First-principles data

TaW2N3 [R32] by r²SCAN+SOC -> E_form -0.54 eV per atom
KLiSe6At2 [R3] by PBEsol (remark: doubtful) -> average electron effective mass 0.41 m_e
BaSe3 [Cmcm] by HSE06 -> calculated energy band gap 1.09 eV [measured: BaSe3 (P-421m): band gap 1.6 eV (powder, optical absorption edge)]
LiMgZrAu [F-43m] by PBEsol -> E_form -0.40 eV per atom
C11b Cr2Al, -0.8% isotropic strain within the (110) plane by PBEsol -> atomic volume 12.1 Å^3/atom
CaY2InO [P4/mmm] by OFR2 -> E_form -1.52 eV per atom
Y2TiNbGe2 [P-4m2], lattice parameters set to Sc2TiNbGe2 values by PBEsol -> resistivity–mean free path product in the basal plane 13.17 10⁻¹⁶ Ω m², ρλ along the c-axis 30.64 10⁻¹⁶ Ω m²
LaMgAg2In2 [P-3m1] by r²SCAN -> crystal density 7.060 g/cc, mean nearest-neighbor separation 2.902 angstrom, cell length a 4.715 angstrom, unit-cell parameter c 7.436 angstrom, average distance from the La site to its 14 nearest neighbors 3.543 angstrom
SrPd2As2 [I4/mmm] by RPA@PBEsol (remark: doubtful: it includes the strain energy of another functional's geometry) -> E_form -0.81 eV per atom
LiAgZnBr4 [I-4] by SevenNet-l3i5 (machine-learned potential) -> E_form -1.01 eV per atom
SnGe3 [P-4m2] by LDA -> DOS within ~0.2 eV of EF 0.067 states/eV per atom
Cd4Zn2Al [I4/mmm], lattice parameters set to Au4Zn2Al values by mBEEF -> DOS within ~0.2 eV of EF 0.300 states/eV per atom
TiPtAl [P63/mmc], +1.2% [11-20] uniaxial strain by EAM (force field) -> atomic volume 16.6 Å^3/atom
VTe2 [P-3m1], +2.4% [1-100]/[0001] shear strain by HSE06+D3(BJ) -> calculated energy band gap 0.00 eV
LiAgAl2S4 [I-4], lattice parameters set to LiAgAl2Se4 values by WC -> calculated energy band gap 2.04 eV
TaRuNiCu [Pmmm], lattice parameters set to TaRuPtCu values by r²SCAN -> DOS within ~0.2 eV of EF 0.242 states/eV per atom, largest local spin magnetic moment μ_spin 0.000 μB, intraband plasma frequency ωp (isotropic average) 2.620 eV, (ρλ)_avg over directions 37.24 10⁻¹⁶ Ω m²